BiScO2 (space group P-3, no. 147) / the learned potential PET-MAD, at its own relaxed structure and not DFT's / MLIP-relaxed volume: 16.80 A^3/atom / formation energy from a machine learning potential at its own optimized geometries: -2.469 eV atom⁻¹ / MLIP energy above competing phases (MLIP-relaxed structures): 222 meV per atom
AgAlO2 (silver aluminate) (space group C2/m, no. 12) / DFT-r2SCAN / V/N: 14.6 A^3/atom [experiment: AgAlO2 (P63/mmc): volume 11.09 Å³/atom (diffraction)]
WSbO5 (space group Pc, no. 7) / r²SCAN+rVV10 / mass density: 7.31 g/cm3 / ΔE vs. competing phases: 22 meV per atom / cohesive energy (E_coh): 5.62 eV atom⁻¹
Mn2TiSn (space group Fm-3m, no. 225), j: 0.9, double counting: fixed, bands: r2scan, kelvin: 600 / r²SCAN+DMFT at 600 K with J = 0.9 eV and a fixed double counting, paramagnetic / band gap of the paramagnetic state from DMFT: 0.0 eV / largest equal-time local moment along one axis in DMFT: 3.10 μ_B